{"formula": "D019 Fe3Sn", "case": "[11-20]–[0001] shear strain: +3.6%", "xc": "HISS", "net magnetic moment [μB per atom]": 2.2, "measured": "unstrained Fe3Sn (P63/mmc): saturation moment per atom = 1.7 μB (single crystal, 2 K, SQUID magnetometry)"}
{"formula": "CaHf2Ir2", "sg": "I4/mmm, tetragonal", "xc": "MACE-MPA-0 (machine-learned potential)", "remark": "without LO-TO splitting", "highest zone-center phonon frequency [cm⁻¹]": 155}
{"formula": "H8N2IBr", "sg": "P4mm, tetragonal", "xc": "SevenNet-l3i5+D3(BJ) (machine-learned potential)", "volume [Å³ per atom]": 12}
{"formula": "CaLa2SnO", "sg": "P4/mmm, tetragonal", "xc": "DFT (PBEsol)", "bulk modulus [GPa]": 71}
{"formula": "GeS", "sg": "P3m1, trigonal", "case": "biaxially strained by -1% in the (0001) plane", "xc": "DFT-LDA", "remark": "doubtful: it relaxed to a cell whose proportions differ from the given one's by over 8%", "volume [Å³ per atom]": 20, "measured": "unstrained GeS (Pnma): volume = 20.48 Å³/atom (diffraction)"}
{"formula": "Sr2Ag2SeTeF2", "sg": "P4mm, tetragonal", "xc": "r2SCAN meta-GGA", "lowest optical phonon at the zone centre (negative if imaginary) [cm⁻¹]": 46.85}
{"formula": "Zr2CO", "sg": "R-3m, rhombohedral", "case": "+1% [0001] uniaxial strain", "xc": "r2SCAN meta-GGA", "mean transverse strain [%]": -0.266}
{"formula": "α-OsP4", "xc": "DFT (PBEsol)", "elastic Debye temperature [K]": 548.3}